DFT results

According to r²SCAN+rVV10, ordered Mg0.5Cd0.5Se0.25S0.75 in No. 166 has a formation energy from the elements of -1.18 eV/atom.

According to DFT-r2SCAN, CsLaZnTe3 in Cmcm has a formation energy from the elements of -1.38 eV/atom.

At the DFT-HSE06 level, O6Sr2TeZn in No. 12 shows a formation energy from the elements of -2.05 eV/atom.

At the r²SCANh level, CuO6ReSr2 in No. 87 shows a formation energy from the elements of -2.21 eV/atom.

At the DFT-r2SCAN level, CuRe2O8 in C2/m shows a formation energy from the elements of -1.55 eV/atom.

According to PBE0, O4SiTh in No. 88 has a formation energy from the elements of -3.46 eV/atom. Experiment gives O4SiTh (I41/amd) a formation enthalpy of -2144 kJ/mol (powder, 298 K, oxide melt solution calorimetry).

At the r²SCAN+U level, Li2O8V3W in No. 12 shows a formation energy from the elements of -2.39 eV/atom.

At the r²SCAN+rVV10 level, AgBi2Br3O2 in No. 139 shows a formation energy from the elements of -1.05 eV/atom.

According to r²SCAN+rVV10, AuRb3S2 in No. 167 has a formation energy from the elements of -1.09 eV/atom.

At the DFT-r2SCAN level, LaRh3SiZn in No. 187 shows a formation energy from the elements of -0.86 eV/atom.

According to DFT-PBE, LaRhTe in No. 62 has a formation energy from the elements of -1.13 eV/atom.

At the DFT-r2SCAN level, CaSnZn in No. 194 shows a formation energy from the elements of -0.57 eV/atom.